First-principles data

| formula | space group | method | result | experiment |
|---|---|---|---|---|
| TlGaTe2 | C2/c | DFT-HSE06 | calculated lowest direct bandgap 1.41 eV; mass density 6.12 g cm⁻³; energy relative to competing phases 12 meV atom⁻¹ | - |
| Al$_3$SbAs$_2$ | P6$_3$mc | r2SCAN+rVV10 | calculated lowest direct bandgap 1.52 eV | - |
| LaAcO$_2$Te | Cmcm | DFT-HSE06 | calculated lowest direct bandgap 1.29 eV; calculated band gap with SOC 1.15 eV; mass density 6.19 g cm⁻³; energy relative to competing phases 648 meV atom⁻¹ | - |
| beta-NaFeO2-type LiInS$_2$ | - | DFT-HSE06 | calculated lowest direct bandgap 3.36 eV | band gap = 3.59 eV (298 K) |
| AgBe2AlS4 (silver beryllium aluminum sulfide) | I-4 | DFT-HSE06 | calculated lowest direct bandgap 3.80 eV | - |
| Ba$_2$CdTeO$_6$ | I4/m | DFT-HSE06 | calculated lowest direct bandgap 3.02 eV; calculated band gap with SOC 3.02 eV | band gap = 3.3 eV (powder, diffuse reflectance) |
| TiGeO$_4$ | Cmcm | DFT-HSE06 | calculated lowest direct bandgap 3.50 eV; mass density 4.39 g cm⁻³; energy relative to competing phases 132 meV atom⁻¹ | - |
| AgAl$_2$Br$_8$ | C2/m | DFT-HSE06 | calculated lowest direct bandgap 1.18 eV; calculated band gap with SOC 1.17 eV | - |
| LiSnSi$_3$P$_4$ | C2/m | DFT-HSE06 | calculated lowest direct bandgap 1.37 eV | - |
| Li3I2Br | Cmc21 | DFT-HSE06 | calculated lowest direct bandgap 5.53 eV | - |
| orthorhombic LaInO$_3$ | Pnma | DFT-r2SCAN | calculated lowest direct bandgap 3.50 eV | - |
| Ca4PbS5 | I4/m | DFT-HSE06 | calculated lowest direct bandgap 2.99 eV; calculated band gap with SOC 2.37 eV | - |
| LiBaLaWO6 | R3 | DFT-HSE06 | calculated lowest direct bandgap 4.64 eV | - |
| Gd2O3 | R-3c | DFT-HSE06 | calculated lowest direct bandgap 5.81 eV | Gd2O3 (C2/m): optical gap = 5.1 eV (roughly, at an unstated temperature, by electron energy-loss spectroscopy, on a thinned polycrystal) |
| YScTiO$_5$ | Pnma | DFT-HSE06 | calculated lowest direct bandgap 5.26 eV; mass density 4.37 g cm⁻³; energy relative to competing phases 49 meV atom⁻¹ | - |
| NiSnO$_3$ | R-3 | DFT-HSE06 | calculated lowest direct bandgap 3.53 eV; mass density 6.74 g cm⁻³; energy relative to competing phases 48 meV atom⁻¹ | - |